{"compound": "PbCuAsS3", "space_group": "Pmn21", "method": "HSE06+D3", "calculated VBM–CBM gap [eV]": 1.72, "observed": "band gap 1.31 eV (orthorhombic)"}
{"compound": "beta-pyrochlore Os2RbO6", "method": "r2SCAN meta-GGA", "calculated VBM–CBM gap [eV]": 0.00, "observed": "band gap 0 eV (a metal, no gap)"}
{"compound": "NaScSe2O6", "space_group": "Pnma", "system": "geometry optimized with r2SCAN", "method": "LC-ωPBE", "calculated VBM–CBM gap [eV]": 10.84, "observed": "optical gap 5.5 eV (298 K, UV-vis diffuse reflectance)"}
{"compound": "CaAl2Si2O7(OH)2·H2O", "space_group": "Cmcm", "method": "rVV10", "calculated VBM–CBM gap [eV]": 4.95}
{"compound": "NbBr5", "space_group": "P-1", "system": "lattice parameters and atomic positions from r2SCAN+rVV10", "method": "DD-RSH-CAM with spin-orbit coupling", "calculated VBM–CBM gap [eV]": 3.06, "observed": "NbBr5 (phase not stated): band gap 2.0 eV"}
{"compound": "rock-salt CaSe", "space_group": "Fm-3m", "system": "on the r2SCAN+rVV10 structure", "method": "an optimally tuned hybrid with spin-orbit coupling", "calculated VBM–CBM gap [eV]": 3.65, "observed": "band gap 3.85 eV (NaCl type, single crystal, 2 K, indirect, X conduction band to Γ valence band)"}
{"compound": "CoBr2", "space_group": "P-3m1", "method": "PBE+U", "calculated VBM–CBM gap [eV]": 2.28, "observed": "CoBr2 (P-3m1): band gap 3.0 eV (film, 1 layer, scanning tunnelling spectroscopy)"}
{"compound": "La10OSe14", "space_group": "I41/acd", "system": "lattice parameters and atomic positions from r2SCAN+rVV10", "method": "G0W0 from r²SCAN, plus r²SCAN's shift by spin-orbit coupling", "calculated VBM–CBM gap [eV]": 2.71}
{"compound": "B1 KBr", "system": "lattice parameters and atomic positions from r2SCAN+rVV10", "method": "HSE06 with spin-orbit coupling", "calculated VBM–CBM gap [eV]": 5.51, "observed": "band gap 7.4 eV"}
{"compound": "monoclinic GeP", "system": "lattice parameters and atomic positions from r2SCAN+rVV10", "method": "mBJ", "calculated VBM–CBM gap [eV]": 0.99, "observed": "band gap 0.9 eV"}
{"compound": "Cs2SO4", "space_group": "Pnma", "method": "vdW-DF3-opt2", "calculated VBM–CBM gap [eV]": 5.33}
{"compound": "Li6Rb5B11O22", "space_group": "C2", "method": "BEEF-vdW", "calculated VBM–CBM gap [eV]": 4.34}
{"compound": "CdCl2", "space_group": "R-3m", "system": "on the r2SCAN+rVV10 structure", "method": "DD-RSH-CAM with spin-orbit coupling", "calculated VBM–CBM gap [eV]": 6.58, "observed": "band gap 6.4 eV (single crystal, near-normal-incidence reflectance)"}
{"compound": "alpha-Li2O", "system": "geometry optimized with r2SCAN", "method": "QSGW with the vertex", "calculated VBM–CBM gap [eV]": 9.12, "observed": "band gap 8.0 eV"}
{"compound": "CuInTe2", "space_group": "I-42d", "system": "on the r2SCAN+rVV10 structure", "method": "PBEsol with ACBN0's U's", "calculated VBM–CBM gap [eV]": 0.60, "observed": "band gap 0.96 eV (chalcopyrite, 300 K)"}
{"compound": "FePS3", "space_group": "C2/m", "method": "r²SCAN0", "calculated VBM–CBM gap [eV]": 3.37}
{"compound": "sulvanite NbCu3S4", "space_group": "P-43m", "system": "geometry optimized with r2SCAN", "method": "B3LYP", "calculated VBM–CBM gap [eV]": 3.03}
{"compound": "perovskite CuKF3", "space_group": "I4/mcm", "method": "HSEsol", "calculated VBM–CBM gap [eV]": 4.34}
{"compound": "Zn2P2S6", "space_group": "C2/m", "system": "on the r2SCAN+rVV10 structure", "method": "r²SCAN0", "calculated VBM–CBM gap [eV]": 4.19, "observed": "band gap 3.5 eV"}
{"compound": "antifluorite Li2Se", "method": "RPBE", "calculated VBM–CBM gap [eV]": 3.16}
{"compound": "cubic Rb2TeI6", "system": "lattice parameters and atomic positions from r2SCAN+rVV10", "method": "HSE06 hybrid DFT", "calculated VBM–CBM gap [eV]": 1.71, "observed": "Rb2TeI6 (P4/mnc): optical gap 1.43 eV (optical)"}
{"compound": "rock-salt RbF", "space_group": "Fm-3m", "system": "geometry optimized with r2SCAN", "method": "an optimally tuned hybrid with spin-orbit coupling", "calculated VBM–CBM gap [eV]": 10.74, "observed": "band gap 10.35 eV (NaCl structure)"}
{"compound": "EuCdGeS4", "space_group": "Ama2", "system": "on the r2SCAN structure", "method": "HISS", "calculated VBM–CBM gap [eV]": 2.75, "observed": "band gap 2.5 eV"}
{"compound": "monoclinic NaSbS2", "space_group": "C2/c", "method": "HSE06+D3", "calculated VBM–CBM gap [eV]": 1.10, "observed": "optical gap 1.73 eV (at room temperature, by diffuse reflectance, on a powder)"}
{"compound": "olivine Co2SiO4", "method": "B3LYP", "calculated VBM–CBM gap [eV]": 3.92}
{"compound": "wurtzite AlN", "space_group": "P63mc", "system": "on the r2SCAN structure", "method": "DD-RSH-CAM", "calculated VBM–CBM gap [eV]": 6.47, "observed": "band gap 6.2 eV (2H, direct)"}
{"compound": "MnWO4", "space_group": "P2/c", "system": "on the r2SCAN+U structure", "method": "LC-ωPBE", "calculated VBM–CBM gap [eV]": 8.61}
{"compound": "black orthorhombic PbCsI3", "method": "MS2", "calculated VBM–CBM gap [eV]": 1.75}
{"compound": "defect chalcopyrite Ga2ZnSe4", "system": "geometry optimized with r2SCAN", "method": "G0W0 from r²SCAN", "calculated VBM–CBM gap [eV]": 2.93, "observed": "band gap 2.47 eV (powder, 295 K, diffuse reflectance)"}
{"compound": "CuCaP2O7", "space_group": "P21/c", "method": "B3LYP", "calculated VBM–CBM gap [eV]": 4.08}
{"compound": "EuO", "space_group": "Fm-3m", "system": "geometry optimized with r2SCAN", "method": "HISS", "calculated VBM–CBM gap [eV]": 0.54, "observed": "optical gap 1.12 eV (rock salt, 4f-5d absorption edge)"}
{"compound": "wurtz-stannite CdLi2GeS4", "method": "PBE0", "calculated VBM–CBM gap [eV]": 4.16, "observed": "optical gap 3.15 eV (powder, direct, diffuse reflectance)"}